Task: estimate the rev-vdW-DF2 result for Ti2SrBaO6 (P4/mmm) (at 6 gigapascals).
Answer: mean atomic volume 12 Å^3/atom

Task: estimate the GGA-PBEsol result for zinc-blende GaSb (F-43m) (remark: without LO-TO splitting).
Answer: highest optical phonon frequency at Γ 222 1/cm
As measured, GaSb (F-43m) has a highest zone-centre phonon of 226 cm⁻¹ (by Raman scattering, on a bulk sample).

Task: estimate the PET-MAD-S 1.6 (machine-learned potential) result for ordered Ge0.5Si0.5C (P3m1) (ordered P3m1 structure with 38% unlike-atom pairs).
Answer: formation energy 0.0 eV atom⁻¹

Task: estimate the PET-MAD-S 1.6 (machine-learned potential) result for AlGa4As4Sb (Imm2) (-2.4% strain applied along the [001] axis).
Answer: strain energy Es 3.017 meV atom⁻¹ and tension-positive uniaxial stress -1.635 GPa